La2O3 (space group R-3c) by PBEsol → lowest optical-branch frequency at the BZ center (negative for an imaginary mode) 113.2 cm⁻¹, average lattice thermal conductivity at 300 K 5.408 W/(m·K), κ_L (⊥ c, 300 K) 5.859 W/(m·K), c-axis κ_lat at 300 K 4.506 W/(m·K), average κ_L at 300 K (isotopically pure) 5.408 W/(m·K)
Ca2Sn3 (space group Immm) by r2SCAN → electronic density of states near the Fermi level (within about 0.2 eV) 0.496 states/eV per atom, free-carrier plasma energy averaged over all directions 5.749 eV, orientation-averaged ρλ product 14.57 10⁻¹⁶ Ω m²
HfTi5N6 (space group P-6m2) by PBEsol → bulk modulus B_0 289 GPa
Te (space group P3_121), +0.5% uniaxial strain along [0001] by HSE06 → calculated band-gap energy 1.0 eV [experiment: unstrained Te (P3121): band gap 0.33 eV]
Co2NiIn2 (space group R3m), on the lattice of Co2NiAl2 by r2SCAN (remark: without LO-TO splitting) → maximum zone-center phonon frequency (no LO-TO splitting) 331 cm⁻¹
LaNiCuSi (space group P6_3mc), on the lattice of SrNiCuSi by WC → calculated band-gap energy 0.0 eV
Gd2B (space group R-3m) by PBEsol → ΔE_f 0.1 eV/atom
ordered Ni5Sn0.5Ge0.5 (space group C2/m) by PBEsol+DMFT → largest local d moment surviving at long times in the paramagnet 0.197 Bohr magnetons, largest unscreened (instantaneous) d-shell local moment 1.021 Bohr magnetons, mass enhancement factor 1.801
LaAlSeS (space group Pm), +1.6% biaxial strain in the (001) plane, other dimensions held by PET-OMAD-S (machine-learned potential) (remark: without LO-TO splitting) → maximum zone-center phonon frequency (no LO-TO splitting) 287 cm⁻¹
Ag3PS4 (space group P-43m), +0.5% biaxial strain in the (111) plane by SOGGA11 → lowest optical-branch frequency at the BZ center (negative for an imaginary mode) 18.96 cm⁻¹
Zr2Bi (space group I4/mmm), on the lattice of Ti2Bi by HSE06 → electronic density of states near the Fermi level (within about 0.2 eV) 0.656 states/eV per atom
In3Ga4P6As (space group R3m), +3% biaxial strain in the (0001) plane by HSE06 → unit-cell edge length a 4.137 angstrom, lattice parameter c 68.18 angstrom, theoretical density 4.358 g/cm^3, mean distance to the closest neighbouring atom 2.437 angstrom, d_min(As–first shell) 2.514 angstrom, longest As–neighbour distance in the first coordination sphere 2.641 angstrom
YAgSi (space group P6_3mc) by HSE06 → calculated band-gap energy 0.0 eV
ordered BaS0.5Te0.5 (space group P4/mmm) by r2SCAN → calculated smallest direct gap 2.137 eV
Cd2Sn2SSe2Te (space group Pmm2), on the lattice of Sn2Pb2SSe2Te by PET-MAD-S 1.6 (machine-learned potential) (remark: without LO-TO splitting) → maximum zone-center phonon frequency (no LO-TO splitting) 213 cm⁻¹
Cd2PtO4 (space group Pbam) by optB86b-vdW → volume 12 Å3/atom
β-HgS, +1% biaxial strain in the (001) plane by LDA+SOC → lowest optical-branch frequency at the BZ center (negative for an imaginary mode) 174.2 cm⁻¹
Mg2LaHgP3 (space group P6_3/mmc) by r2SCAN → lowest optical-branch frequency at the BZ center (negative for an imaginary mode) 23.10 cm⁻¹
CuHf2As3 (space group P-4m2) by PBEsol → electronic density of states near the Fermi level (within about 0.2 eV) 0.385 states/eV per atom
AlAgCu4 (space group F-43m) by HSE06 → volume 14 Å3/atom
GaAl6BN8 (space group P-4m2), +1% biaxial strain in the (001) plane by HSE06 → calculated band-gap energy 4.4 eV
MgLu2SiO6 (space group I4/m) by WC → m_e* 0.72 m_e
Sr3CaAu2Sb2 (space group P-4m2) by PET-OMAD-S (machine-learned potential) → G_Hill 23.98 GPa, modulus of elasticity (Hill average) 60.74 GPa, highest zone-center phonon frequency of the computed cell 173.3 cm⁻¹, ΔE_mix vs. Fm-3m Sr2AuSb and Fm-3m Ca2AuSb 7.702 meV atom⁻¹, Poisson's ratio (Voigt–Reuss–Hill average) 0.267, isotropic aggregate V_P 3.296 km/s
NiPd3Zn4As4 (space group P-43m) by MACE-MPA-0 (machine-learned potential) → ΔE_f -0.3 eV/atom
ordered PbSi0.5Ge1.5 (space group Imm2), on the lattice of Sn2SiGe3 by HSE06 → calculated band-gap energy 0.0 eV
RhGe2 (space group Fm-3m) by PBEsol → elastic stiffness coefficient c44 19.93 GPa, Poisson's ratio (Voigt–Reuss–Hill average) 0.438, isotropic aggregate V_P 4.492 km/s, isotropic aggregate V_S 1.496 km/s, θ_D from the mean sound velocity 197.7 K
Zn2GaPN4 (space group I-4) by PBEsol (remark: without LO-TO splitting) → maximum zone-center phonon frequency (no LO-TO splitting) 869 cm⁻¹
AgPdP (space group F-43m) by PBEsol → θ_D from the mean sound velocity 275.7 K
CaLiScIn (space group F-43m) by optB88-vdW → ΔE_f -0.2 eV/atom
ZrTiVO (space group Immm) by PBEsol → ΔE_f -1.3 eV/atom
MgCuF4 (space group P2_1/c) by r2SCAN (remark: doubtful) → harmonic mean of the directional hole effective masses 6.859 m_e
In2Al5As5Sb2 (space group R3m) by PBEsol → volume 26 Å3/atom